Ba₂BiSbO₆ (Cm), 2 + 2 superlattice by r2SCAN meta-GGA -> hole mass (harmonic mean over directions) 1.010 m_e
Ta₄V₂FeRu (P4/mmm), 1 + 1 superlattice by WC -> energy of formation -0.21 eV/atom
cubic CaTiO3 (Pm-3m) by SOGGA -> median energy of the optical transitions 5.702 eV
Ce2AgAuGe2 (P3m1), 1 + 1 superlattice by GGA-PBEsol -> largest spin moment on one atom 0.807 μB
Sr2MgZnP2F2 (P21/m), 2 + 2 superlattice by HSE06+BSE -> median energy of the optical transitions 4.832 eV
scandium sesquitelluride (I4₁md) by SevenNet-0 (machine-learned potential) -> energy of formation -1.02 eV/atom
ZnSnAsP (I2₁2₁2₁), 1 + 1 superlattice by MACE-MPA-0 (machine-learned potential) -> volume 24.7 Å³/atom
Ba₂SnPbO₆ (P4/mmm), 2 + 2 superlattice by HISS -> volume 14.5 Å³/atom
barium diazenide (C2/c) by r2SCAN meta-GGA -> density of states within about 0.4 eV of the Fermi level 0.518 states/eV per atom
D022 NbPd3 (I4/mmm) by MACE-MPA-0 (machine-learned potential) -> volume 15.7 Å³/atom; vs experiment: volume 15.01 Å³/atom (diffraction)
MnFeAl₄ (P4/mmm) by GGA-PBEsol -> energy of formation -0.31 eV/atom
CdZn₂SeTe₂ (C222) by HISS -> volume 25.6 Å³/atom